Computed values

1. LaGa₃ in C2/m, No. 12: HSEsol theoretical bandgap 0.0 eV
2. GaAl4AsSb4 in Imm2, (100) surface, 6.4 Å film: r2SCAN γ_surf 0.7 J/m^2
3. FrK₂CrO₄ in I4̄2m, No. 121, (1 0 0) slab, slab thickness = 6.4 Å: r2SCAN maximum local spin moment 0.787 Bohr magnetons
4. La4Al3Ga in C2/m: r2SCAN average distance between Al and its 2 nearest neighbours 2.726 angstrom, average distance between Ga and its 2 nearest neighbours 2.730 angstrom
5. GdRu₃B₂ in P6/mmm, No. 191, neutral B monovacancy (V_{B}), 36-atom supercell, referenced to the pure elements: PBEsol formation enthalpy 2.4 eV
6. TaNO in C2/m, No. 12: r2SCANh theoretical maximum bandgap in the neighbourhood of the Fermi energy 3.339 eV, theoretical electronic gap between occupied and empty levels 3.339 eV; vs measured: optical gap 2.15 eV (roughly, at an unstated temperature)
7. BaTiS₄ in C2/c, No. 15, Nb-on-Ti substitution (Nb_{Ti}), site fraction 1/8: r2SCAN net spin magnetic moment per cell 1 Bohr magnetons, maximum local spin moment 0.474 Bohr magnetons
8. Sc4As3Se in Pm-3m: SG4 electronic density of states near the Fermi level (within about 0.4 eV) 0.256 states/eV per atom
9. europium dicarbide in I4/mmm, No. 139, neutral Eu monovacancy (V_{Eu}), supercell of 24 atoms: PBEsol electronic density of states near the Fermi level (within about 0.4 eV) 2.063 states/eV per atom, spin polarisation of the electronic states near the Fermi level 96.46 %, net spin magnetic moment per cell 46.56 Bohr magnetons, maximum local spin moment 6.461 Bohr magnetons
10. LaMn₃Ge₂ in P6₃/mmc, No. 194, (101̄0) slab, slab thickness = 3.5 Å: HSE06 electronic density of states near the Fermi level (within about 0.2 eV) 0.453 states/eV per atom, spin polarisation of the electronic states near the Fermi level -8.94 %, maximum local spin moment 4.351 Bohr magnetons
11. Al2BP3, (100) film, about 7 Å thick (on the ordered crystal's own axes), with Sb for the outermost P: HISS theoretical Eg (direct) 1.097 eV
12. Ga₂SiSe in I4̄2d, No. 122: PBEsol elastic tensor component C13 44.88 GPa, elastic tensor component C33 96.26 GPa, elastic tensor component C44 43.23 GPa, νH 0.266, longitudinal sound velocity vl (polycrystalline) 4.916 km s⁻¹, transverse sound velocity vt of the polycrystalline aggregate 2.777 km s⁻¹
13. InClBr₂ in P1, No. 1, ultrathin sheet, 2 layers thick: r2SCAN+D3(BJ) ionisation energy 7.7 eV
14. ZnO2 in Pa-3, (110) surface, 3.4 Å film: HSE06 γ_surf 1.1 J/m^2
15. Cu₅In in P6̄2m, No. 189, Sn-on-In substitution (Sn_{In}), site fraction 1/6: PBEsol electronic density of states near the Fermi level (within about 0.4 eV) 0.299 states/eV per atom
16. VWO₅ in P4/n, No. 85: HSE06 maximum local spin moment 1.011 Bohr magnetons